formula & symmetry & case & measured & theory & remark & result \\
\hline
NbCo2Te3 & P21/m & sheet, 2 layers & - & HSEsol & doubtful: differences from other cells or methods may come from unequal k-meshes, smearings or other settings & spin polarization near the Fermi level 21.96 % \\
Y$_{3}$NiCu$_{2}$Al$_{3}$(10-10) slab & P-62m, No. 189 & 6.0 Å film & - & HSE06 & - & work function Φ 2.73 eV \\
CoPdNi5 & R3m & - & - & EAM (force field) & - & G$_{Hill}$ 67.47 GPa; Hill Young's modulus E$_{H}$ 178.6 GPa; elastic stiffness c11 285.0 GPa; elastic stiffness c12 124.9 GPa; elastic stiffness c13 102.2 GPa; elastic stiffness c33 293.0 GPa \\
YSc$_{3}$C$_{2}$S$_{2}$ & P3m1, No. 156 & - & - & PBEsol & - & E$_{form}$ -1.37 eV atom⁻¹ \\
Mg$_{2}$Au$_{4}$Sn & C2/m, No. 12 & - & - & SOGGA & - & DOS within ~0.4 eV of E$_{F}$ 0.305 states/eV per atom \\
BaZn$_{2}$Al$_{5}$ & Immm, No. 71 & - & - & r²SCAN+D3(BJ)+SOC & - & calculated band gap 0.00 eV \\
In$_{3}$Se$_{2}$S$_{2}$ & C2/m, No. 12 & - & - & PET-OMat-S (machine-learned potential) & - & minimum optical phonon frequency ω$_{min}$ at the Γ point (imaginary modes negative) 48.85 1/cm \\
WTiSi$_{3}$C$_{5}$ & P3m1, No. 156 & neutral missing silicon atom ($\mathrm{V_{Si}}$) (site 3 of 3), 40-atom cell, from the pure elements & - & r²SCAN-L & doubtful: it includes the strain energy of another functional's geometry & ΔE$_{f}$ 4.59 eV \\
La$_{4}$Pd$_{3}$PtGe$_{4}$N$_{4}$ & I-42m, No. 121 & - & - & PET-OMat-S (machine-learned potential) & - & G$_{Hill}$ 43.22 GPa; Hill Young's modulus E$_{H}$ 115.6 GPa; highest phonon frequency at q = 0 for the cell used in the calculation 599.5 1/cm; excess enthalpy over a mechanical mixture of P4/nmm LaPdGeN and P4/nmm LaPtGeN -3.161 meV per atom; isotropic Poisson ratio (VRH) 0.337; aggregate compressional wave velocity V$_{P}$ 4.614 km/s \\
stannite Ag$_{2}$CdSnSe$_{4}$ & - & bismuth incorporated on the selenium sublattice ($\mathrm{Bi_{Se}}$), 1 in 20 & - & HISS & doubtful & calculated largest spacing between adjacent energy levels near the Fermi level 0.724 eV; calculated occupied-unoccupied gap 0.724 eV; net spin magnetic moment per cell 1 μB \\
TaPdZn$_{2}$(1 1 0) slab & P4/mmm, No. 123 & 4.1 Å film & - & SevenNet-0 (machine-learned potential) & - & E$_{surf}$ 1.58 J m-2 \\
delafossite AgAlO2 & R-3m & Cu substituting for Al, 1 in 7 & - & PBEsol+DMFT & - & max. long-lived d moment (PM state) 0.731 μB; max. instantaneous d moment 0.932 μB \\
rhombohedral ScCuO$_{2}$ & - & lead incorporated on the scandium sublattice ($\mathrm{Pb_{Sc}}$), 1 in 13 & undoped ScCuO2 (3-layer polytype, R-3m): optical gap 3.88 eV (powder, UV-vis absorption spectra) & MN15 & doubtful & calculated largest spacing between adjacent energy levels near the Fermi level 2.844 eV; calculated occupied-unoccupied gap 2.844 eV \\
MgScNi & P4/mmm, No. 123 & neutral missing nickel atom ($\mathrm{V_{Ni}}$), 24-atom cell, from the pure elements & - & r²SCAN-L & doubtful: it includes the strain energy of another functional's geometry & ΔE$_{f}$ 1.20 eV \\
Y$_{2}$Zn$_{6}$Ge$_{3}$(10-10) slab & P-62m, No. 189 & 19.4 Å film & - & r²SCAN & - & DOS within ~0.2 eV of E$_{F}$ 0.276 states/eV per atom \\
orthorhombic BeSiN2 & Pna21 & Rh substituting for Si, 1 in 8 & - & SevenNet-l3i5 (machine-learned potential) & - & substitution energy E$_{sub}$ 6.17 eV \\
CoVS3 & P21/m & (100) surface, 5.8 Å film & - & r²SCAN+rVV10 & - & work function Φ 5.84 eV \\
CaAuInGa & C2/m, No. 12 & - & - & PET-OMat-S (machine-learned potential) & - & minimum optical phonon frequency ω$_{min}$ at the Γ point (imaginary modes negative) 56.80 1/cm \\
Co$_{3}$Ru$_{3}$Ge$_{2}$Si & P-62m, No. 189 & - & - & r²SCAN+rVV10 & - & volume 12.8 A^3/atom \\
Ga$_{6}$NP$_{3}$As$_{2}$ & Pm, No. 6 & - & - & r²SCAN & - & average Ga nearest-neighbor distance 2.194 Å \\
CrNi$_{14}$Cu & P4/mmm, No. 123 & neutral boron interstitial ($\mathrm{B_{i}}$), 32-atom cell & - & PBEsol & - & DOS within ~0.4 eV of E$_{F}$ 1.474 states/eV per atom; spin polarization near the Fermi level -24.41 %; net spin magnetic moment per cell 11.4 μB; largest atomic spin magnetic moment 0.910 μB \\
Hf$_{5}$TaC$_{6}$ & - & slab model of the (010) surface, about 15 Å thick ({110} on the underlying cubic axes), with Si for the outermost C & - & HSE06 & - & calculated band gap 0.00 eV \\
PdSe$_{2}$O$_{5}$ & C2/c, No. 15 & - & a = 12.198, b = 5.55, c = 7.2 Å (193 K, X-ray diffraction, on the paper's own axes) & r²SCAN+rVV10 & - & lattice constant a 12.17 Å; unit-cell edge length b 5.598 Å; length of lattice vector c 7.065 Å \\
Ge$_{2}$STe & Cc, No. 9 & neutral missing tellurium atom ($\mathrm{V_{Te}}$), 32-atom cell & - & HSE06 & - & calculated largest spacing between adjacent energy levels near the Fermi level 0.470 eV; calculated occupied-unoccupied gap 0.470 eV \\